Calculated properties

| compound | space group | case | functional | remark | result | lab value |
|---|---|---|---|---|---|---|
| Pd2GeSi | P21 | - | DFT-PBEsol | - | mean atomic volume 14.9 Å³ per atom | - |
| InGaAl2O6 | Cm | Pb substituting for In, 1 in 4 | PET-OMat-S (machine-learned potential) | - | ΔE_sub 2.84 eV | - |
| Li2Ga2AlSn | Cm | - | DFT-PBEsol | - | DOS within ~0.4 eV of E_F 0.287 states/eV per atom | - |
| α-sodium molybdate | - | Nb_Mo, 1/8 substitution | DFT-r2SCAN | - | ΔE_sub 1.09 eV | - |
| gamma-CuTi-type AgTi | - | (110) facet, 6.1 Å thin film | DFT-PBEsol | - | work function Φ 4.14 eV | - |
| monoclinic PtSn2S3Se3 | #8 | two-dimensional crystal, 1-layer | rVV10 | - | heat of formation -0.30 eV per atom | - |
| orthorhombic Ga3PAsSb | #44 | (010) facet, 8.1 Å thin film | DFT-HSE06 | - | CBM depth below vacuum 3.75 eV | - |
| hexagonal palladium silicide | - | (10-10) facet, 16.8 Å thin film | revPBE | doubtful: it includes the strain energy of another functional's geometry | surface energy per unit area 1.37 J/m² | - |
| tetragonal NbTiO4 | #119 | (100) facet, 7.8 Å thin film | DFT (LDA) | doubtful: it includes the strain energy of another functional's geometry | surface energy per unit area 0.90 J/m² | - |
| cubic WCoBa2O6 | #225 | - | DFT-PBEsol | - | maximum site-projected spin moment 2.587 μ_B | ordered moment = 2 μB (for Co, at 2 K, by neutron diffraction, on a powder) |
| rhombohedral SnPbSeTe | #160 | (11-20) facet, 8.8 Å thin film | DFT-PBEsol | - | surface energy per unit area 0.33 J/m² | - |
| orthorhombic InHg3 | #59 | - | PET-OMAD-S (machine-learned potential) | - | lowest zone-center optical phonon frequency (negative if imaginary) 13.89 cm-1 | - |
| tetragonal NiFe4 | #87 | - | r2SCAN+rVV10 | - | net magnetic moment μ 2.39 μB per atom | Fe0.8Ni0.2 (alloy): saturation moment per atom = 2.22 μB |
| tetragonal ZrHfSi2O8 | #119 | Ga_Si (site 1 of 2), 1/6 substitution | SCAN | doubtful: the moment doesn't fit the electron count, so bands are partly filled on this k-mesh | M_tot per cell 0.830 μ_B; maximum site-projected spin moment 0.087 μ_B | - |
| trigonal Li2Na2Se3S | #156 | - | DFT-PBE | - | hole effective mass m_h* harmonically averaged over directions 1.306 m₀ | - |
| orthorhombic W2Ta | #69 | (100) facet, 8.0 Å thin film | EAM (force field) | - | surface energy per unit area 2.75 J/m² | - |
| cubic gold diantimonide (AuSb2) | #205 | Ge_Sb, 1/16 substitution | DFT-PBE | - | cell length a 6.744 angstrom; mean distance between the dopant and its 4 nearest neighbours 2.717 angstrom; relative change in volume per atom -1.438 % | - |
| rhombohedral BiSbSe3 | #160 | two-dimensional crystal, number of layers: 3 | r2SCAN+D4 | doubtful | valence band maximum below the vacuum level 5.33 eV | - |
| Ge5SiAsP5 | - | V_P^{0} (site 2 of 5) in a sheet, 36-atom supercell, referenced to the pure elements | DFT-r2SCAN | doubtful: it includes the strain energy of another functional's geometry | formation energy E_f 2.94 eV | - |
| hcp yttrium | - | (10-10) facet, 12.5 Å thin film | DFT-PBE | - | work function Φ 3.28 eV | Y (hcp, P63/mmc): work function = 3.1 eV (polycrystal) |
| monoclinic VTa2TiO8 | #10 | - | DFT-PBE | - | mean atomic volume 11.4 Å³ per atom | - |
| rhombohedral Ca2Si3C | #155 | V_Ca^{0} (next to 2 C, 6 Ca and 12 Si), 24-atom simulation cell | DFT-r2SCAN | - | DOS within ~0.4 eV of E_F 0.253 states/eV per atom | - |
| monoclinic Al3In5P2Sb6 | #6 | - | PBE+D3(BJ) | - | calculated energy gap between occupied and unoccupied states 0.032 eV | - |
| triclinic NaAgP4Bi2Se12 | #1 | - | r2SCAN+rVV10 | doubtful: it includes the strain energy of another functional's geometry | heat of formation -0.31 eV per atom | - |